Computed values

formula	symmetry	system	lab value	method	result
tetragonal Cs2SiCl4Br2	#139	-	-	r2SCAN	lowest optical phonon at the zone centre (negative if imaginary) 45.03 cm⁻¹
HfLi2	P6/mmm	-	-	LDA	density of states within about 0.2 eV of the Fermi level 0.647 states/eV per atom; mean Fermi velocity 3.904 10⁵ m/s
orthorhombic Ca2ScN3	#71	-	-	MS1	volume 14.0 Å³ per atom
tetragonal Sr2HfSe4	#139	constrained to the Ba2HfSe4 lattice	-	HSE12	calculated smallest direct gap 1.668 eV
tetragonal CaMoO4 (calcium molybdenum oxide)	#125	-	-	PBEsol	lowest optical phonon at the zone centre (negative if imaginary) 64.37 cm⁻¹
monoclinic Hf3N4 (trihafnium tetranitride)	#12	-	Hf3N4 (I-43d): volume = 10.75 Å³/atom (diffraction)	PBEsol	volume 12.9 Å³ per atom
Ta	Im-3m	+2% uniaxial strain along [001]	-	PET-OMat-S (machine-learned potential)	energy relative to the unstrained cell 1.855 meV/atom; uniaxial stress, positive in tension 1.718 GPa
hexagonal Hf2InN	#194	-	-	r2SCAN	lowest optical phonon at the zone centre (negative if imaginary) 51.24 cm⁻¹